First-principles data

As measured, YZn (Pm-3m) has a volume of 22.56 Å³/atom (diffraction). Calculations on B2 YZn (Pm-3m) with GGA-PBE yield an atomic volume of 22.9 A^3/atom.
Calculations on ordered SnS0.5Se0.5 (R-3m) with PET-OMAD-S (machine-learned potential) yield a lowest optical phonon frequency at Γ (imaginary shown as negative) of 30.72 cm^-1.
With HSE, we obtain for CuZnO2 (P-6m2) a theoretical band-gap energy of 0.00 eV.
Calculations on ordered Ta0.4Nb0.6As (C2/m) with MACE-MPA-0 (machine-learned potential) yield a lowest optical phonon frequency at Γ (imaginary shown as negative) of -40.62 cm^-1.
With GGA-PBEsol, we obtain for a sheet of TiPO3 an E_vac − EF of 4.54 eV.
Calculations on NaYMn6O8 (R3) with PBE+U yield a ΔHf of -2.03 eV atom⁻¹.
Calculations on ordered Ta0.5Nb0.5As0.5P0.5 (Imm2) (+2% (001) biaxial strain, out-of-plane dimension fixed) with GGA-PBE yield a theoretical band-gap energy of 0.00 eV.
With GGA-PBEsol, we obtain for ordered Sn0.5Ge0.5 (F222) an electronic DOS in a window of about ±0.2 eV centered on the Fermi energy of 0.444 states/eV per atom.
As measured, Cd0.5Zn0.5S0.5Se0.5 (wurtzite, P63mc) has a band gap of 2.43 eV (film, 300 K, optical transmission). Calculations on ordered Cd0.5Zn0.5S0.5Se0.5 (R3m) (+0.5% (0001) biaxial strain) with GGA-PBEsol yield a theoretical band-gap energy of 0.58 eV.
With PBE+D3, we obtain for ordered Al0.75In0.25P (P-43m) (+1% (001) biaxial strain) a lowest optical phonon frequency at Γ (imaginary shown as negative) of 97.58 cm^-1.
As measured, TiN (Fm-3m) has a shear modulus of 173 GPa (Brillouin scattering), a Young's modulus of 450 GPa (298 K), a C11 of 625 GPa (cubic) and a C12 of 171 GPa (cubic). With GGA-PBEsol, we obtain for rock-salt TiN (Fm-3m) an electronic DOS in a window of about ±0.2 eV centered on the Fermi energy of 0.404 states/eV per atom, a mean magnitude of the group velocity on the Fermi surface of 7.266 10⁵ m/s, a Hill shear modulus of 204.3 GPa, a Young's modulus E in the Hill approximation of 499.9 GPa, a C11 of 649.1 GPa and a C12 of 126.9 GPa.
Calculations on Cu2ScAlO4 (P-6m2) (+3% (11-20) biaxial strain) with MACE-MPA-0 (machine-learned potential) yield an energy relative to the unstrained structure of 19.17 meV/atom and a mean biaxial stress (tension positive) of 8.371 GPa.
With rev-vdW-DF2, we obtain for Ti2Si4C5 (R-3m) an electronic DOS in a window of about ±0.4 eV centered on the Fermi energy of 0.236 states/eV per atom.
Calculations on B6N5P (Cm) with SCAN yield a theoretical Eg^dir of 2.390 eV.
With GGA-PBE, we obtain for Sc3V3Bi2 (Amm2) (at p = 2 GPa) (remark: doubtful) a lattice constant a of 4.852 Å, a cell parameter along the b axis of 6.145 Å, a cell parameter along the c axis of 10.47 Å, a ρ_calc of 7.508 g/cc, a mean nearest-neighbour distance of 2.754 Å and a minimum first-shell coordination distance d_min of Sc of 2.914 Å.
With r²SCAN, we obtain for MgZn4CdO6 (P3m1) (remark: doubtful: it includes the strain energy of another functional's geometry) a ΔHf of -1.73 eV atom⁻¹.
With PBE+D3(BJ), we obtain for a sheet of GeSnI4 (-1.5% biaxial strain in its plane) a VBM depth below vacuum of 5.73 eV.
With GGA-PBE, we obtain for In2CN (P4/mmm) (with the lattice vectors of Zr2CN) a mean nearest-neighbour distance of 2.325 Å and a mean distance d_avg of the 6 nearest atoms from the In site of 2.327 Å.
With GGA-PBE, we obtain for KLaTe2 (R-3m) (+2% [1-100] uniaxial strain) an energy relative to the unstrained structure of 1.806 meV/atom and a uniaxial stress (tension positive) of 0.747 GPa.
Calculations on B2 nickel monoaluminide (Pm-3m) (-2% [110] uniaxial strain) with PET-OMat-S (machine-learned potential) yield an energy relative to the unstrained structure of 2.855 meV/atom and a uniaxial stress (tension positive) of -3.737 GPa.
Calculations on a 2D sheet of thallium fluoride with GGA-PBEsol yield a VBM depth below vacuum of 5.80 eV.
Experiment gives CaCu3V4O12 (Im-3) a = 7.285 Å (diffraction). Calculations on A-site-ordered perovskite CaCu3V4O12 with GGA-PBE yield a ρ_calc of 5.289 g/cc, a mean nearest-neighbour distance of 1.970 Å, a lattice constant a of 7.327 Å and a mean distance d_avg of the 6 nearest atoms from the V site of 1.925 Å.
As measured, K3Sb (hexagonal, Na3As type, P63/mmc) has a band gap of 1.1 eV (n-type). Calculations on potassium antimonide (P63/mmc) (at p = 3 GPa) with vdW-DF-cx yield a theoretical Eg^dir of 0.792 eV.
Calculations on CuPt-ordered InAs0.5Sb0.5 (R3m) (+0.75% (10-10) biaxial strain) with CHGNet 0.3.0 (machine-learned potential) yield an atomic volume of 32.7 A^3/atom.